DFT results

Crystal  Symmetry  Case  Functional  Remark  Result  observed
TaAs  No. 194  -  GGA-PBE  -  volume 17.5 Å³ per atom  -
Lu$_{4}$Ti$_{3}$O$_{12}$  No. 148  P = 8 GPa  GGA-PBEsol  -  calculated smallest direct gap 2.712 eV  -
SnGePCl  -  2D sheet, in-plane ε$_{xx}$ = ε$_{yy}$ = +2.25%  HSE03  -  calculated band gap 1.53 eV  -
Ba3CdF8  Pm-3m  -  PET-MAD-S 1.6 (machine-learned potential)  without LO-TO splitting  highest zone-center phonon 340 cm⁻¹  -
Ta3Ga  Pm-3n  -  GGA-PBE  -  density of states within about 0.2 eV of the Fermi level 1.415 states/eV per atom  -
Sn$_{3}$Si$_{2}$GeO$_{12}$  No. 3  P = 2.5 GPa  GGA-PBE  -  electron effective mass 0.40 electron masses  -
BP  No. 187  -  GFN1-xTB (tight binding)  -  density of states within about 0.2 eV of the Fermi level 0.420 states/eV per atom; mean Fermi velocity 10.33 10⁵ m/s; energy relative to the wurtzite structure 1141 meV/atom  -
cubic SrTiO$_{3}$  No. 221  -  GGA-PBE  doubtful  hole mass (harmonic mean over directions) 1.186 m_e  -
HfVO$_{4}$  No. 65  -  GGA-PBE  -  formation energy -2.87 eV per atom  -
In$_{2}$AlAs$_{3}$  No. 164  -  PET-OMat-S (machine-learned potential)  without LO-TO splitting  highest zone-center phonon 250 cm⁻¹  -
Al2AsSb  P-4m2  +3% biaxial strain in the (001) plane  GGA-PBEsol  -  hole mass (harmonic mean over directions) 0.141 m_e; energy relative to the unstrained cell 12.34 meV/atom; mean in-plane stress, positive in tension 2.511 GPa  -
Ta$_{2}$NbC$_{3}$  No. 190  -  PET-OMat-S (machine-learned potential)  -  bulk modulus 252 GPa  -
wurtzite AlN  P63mc  -  PBE+D3  -  shear modulus (Hill average) 122.6 GPa; Young's modulus (Hill average) 305.4 GPa; elastic constant C11 383.6 GPa; elastic constant C12 133.8 GPa; elastic constant C13 102.7 GPa  shear modulus 130 GPa (polycrystal, ultrasonic), Young's modulus 340 GPa, C11 410 GPa, C12 149 GPa (wurtzite, 298 K), C13 99 GPa
HfSi$_{3}$O$_{8}$  No. 21  -  PBEsol+U  -  calculated smallest direct gap 4.816 eV  -
SrCaRu2O6  P4/mmm  -  GGA-PBEsol  doubtful  density of states within about 0.2 eV of the Fermi level 0.507 states/eV per atom; largest spin moment on one atom 0.874 μB  -
body-centered cubic Ge  No. 229  P = 0.5 GPa  MACE-MPA-0 (machine-learned potential)  -  elastic constant C11 54.37 GPa; elastic constant C12 72.69 GPa; elastic constant C44 5.00 GPa  -
ZrW$_{3}$Si$_{4}$  No. 25  constrained to the ZrTi$_{3}$Si$_{4}$ lattice  GGA-PBEsol  -  mean distance to the nearest neighbour 2.610 Å; mean distance from the W site to its first shell of neighbours 2.770 Å  -
ordered YSc$_{0.5}$In$_{0.5}$N$_{2}$  No. 160  -  DFT-LDA  -  hole mass (harmonic mean over directions) 0.426 m_e  -
Sc3TiN4  Pm-3m  -  r2SCAN meta-GGA  -  volume 10.8 Å³ per atom  -
Ca2GeO4  P63mc  -  GGA-PBE  -  electron effective mass 0.43 electron masses  -
ordered GaTe$_{0.25}$Se$_{0.75}$  No. 156  -  SevenNet-0+D3(BJ) (machine-learned potential)  -  elastic constant C44 8.58 GPa; Poisson's ratio (Hill average) 0.285  -
VNb$_{2}$TaO$_{8}$  No. 10  (100) in-plane biaxial strain of -1.5%, no out-of-plane cell relaxation  GGA-PBEsol  -  magnetic moment 0.19 μB per atom  -
WNbVSi6  P2  -  GGA-PBE  -  density 6.665 g/cm³; mean distance to the nearest neighbour 2.518 Å; lattice constant a 4.671 Å; lattice constant b 6.487 Å; lattice constant c 4.689 Å; β of the conventional cell 119.5 °  -
Nb6Zn7  R-3m  -4.5% biaxial strain in the (0001) plane, other dimensions held  DFT-LDA  doubtful  energy relative to the unstrained cell 90.79 meV/atom  -
ordered Cd$_{0.75}$Zn$_{0.25}$S  No. 215  P = 3 GPa  DFT-LDA  doubtful  static dielectric constant 9.1  -
Cu2O  Pn-3m  +2.4% biaxial strain in the (001) plane  r2SCAN meta-GGA  -  volume 12.9 Å³ per atom  unstrained Cu2O (Pn-3m): volume 12.97 Å³/atom (diffraction)
ordered Mg$_{0.5}$Cd$_{0.5}$SnSe$_{2}$  No. 65  -0.8% [001] uniaxial strain  GGA-PBE  -  density of states within about 0.2 eV of the Fermi level 0.152 states/eV per atom; energy relative to the unstrained cell 0.315 meV/atom; uniaxial stress, positive in tension -0.467 GPa  -
NiAs-type ScTe  P63/mmc  -  GGA-PBE  -  formation energy -1.17 eV per atom  -
ScAlN2  P4/mmm  +2% biaxial strain in the (001) plane  WC  -  volume 10.2 Å³ per atom  -
Fe$_{3}$InO$_{6}$  No. 146  -  GGA-PBEsol  -  largest spin moment on one atom 3.778 μB  -
Ca4Cr6MoO16  Fmm2  -  r2SCAN meta-GGA  -  largest spin moment on one atom 2.750 μB  -
CdSiCS  No. 156  -1.5% [0001] uniaxial strain, lateral dimensions fixed  GGA-PBEsol  -  lowest optical phonon at the zone centre (negative if imaginary) 74.59 cm⁻¹  -